| Formula | Space group | Case | Method | Remark | Result | experimental value |
|---|---|---|---|---|---|---|
| orthorhombic SnGe3Si2N8 | Imm2 | under biaxial strain of +2% in the (001) plane, other dimensions fixed | PBEsol | doubtful | reciprocal of the direction-averaged inverse hole effective mass 0.946 m_e | - |
| Tl2Y2S3O | Pm | - | PBEsol | - | atomic volume 23.6 Å3/atom | - |
| tetragonal Ba2ScTaO6 | P4/mmm | - | LDA | doubtful | reciprocal of the direction-averaged inverse hole effective mass 1.562 m_e | - |
| CoNiSi2 | P4/mmm | -3.6% biaxial strain in the (100) plane, other dimensions held | PBE | - | DOS within ~0.2 eV of EF 0.461 states/eV per atom | - |
| NaSb | Fm-3m | - | PBE+D3(BJ) | - | atomic volume 29.0 Å3/atom | NaSb (P21/c): volume = 29.80 Å³/atom (diffraction) |
| orthorhombic PtPd3Si4 | Amm2 | - | r2SCAN | - | calculated electronic band gap 0.00 eV | - |
| orthorhombic AgAuS | Cmcm | - | HSE06 | - | calculated direct gap Eg,dir 0.845 eV | - |
| orthorhombic RuSbAs | Pmn21 | biaxially strained by -1% in the (010) plane | PBE | - | E_strain 3.758 meV per atom; average in-plane stress (σxx + σyy)/2 (tensile > 0) -3.051 GPa | - |
| MgRuO3 | Pnma | - | PBE | - | heat of formation -1.62 eV atom⁻¹ | - |
| Sr | Im-3m | -0.8% biaxial strain in the (001) plane | PET-MAD-S 1.6 (machine-learned potential) | - | atomic volume 55.7 Å3/atom | unstrained Sr (Fm-3m): volume = 56.32 Å³/atom (diffraction) |
| orthorhombic Ni2PbAs | Pnma | - | PBE | - | a 6.619 angstrom; lattice parameter b 6.393 angstrom; lattice parameter c 6.277 angstrom | - |
| orthorhombic GaVSe4 | Cmmm | - | PBE+U | - | magnetic moment per atom 0.14 μ_B/atom | - |
| L12 FeNi3 | - | - | revPBE | - | magnetic moment per atom 1.22 μ_B/atom | saturation moment per atom = 1.2 μB (Cu3Au type, 0 K, ordered state) |
| tetragonal HfWTe8 | P422 | biaxially strained by -0.75% in the (001) plane | PBE | - | atomic volume 30.2 Å3/atom | - |
| MgSiO3 | C2/m | +0.75% uniaxial strain along [010] | HSE06@PBE | - | calculated electronic band gap 6.24 eV | unstrained MgSiO3 (enstatite, Pbca): band gap = 8.8 eV (300 K, normal-incidence specular reflectance) |
| orthorhombic CuAuBrI | Pmm2 | - | PET-OMat-S (machine-learned potential) | - | lowest Γ-point phonon frequency excluding acoustic modes (imaginary reported as negative) -31.36 1/cm | - |